First-principles data

When IrTi (P4/mmm) is measured, the volume is 15.21 Å³/atom (diffraction).
Q: What does PET-OMat-S (machine-learned potential) give for IrTi (space group Pnma)?
A: The V/N is 15 Å^3/atom.

Q: What does r2SCAN give for B₂Ni (space group Pmmn)?
A: The V/N is 8 Å^3/atom.

Q: What does PBEsol give for AgEuFTe (space group P4/nmm)?
A: The V/N is 21 Å^3/atom.

Task: estimate the WC result for RbTaF₆ (rubidium hexafluorotantalate(V)) (space group Fm3̄m) (+2% uniaxial strain parallel to [001]).
Answer: V/N 26 Å^3/atom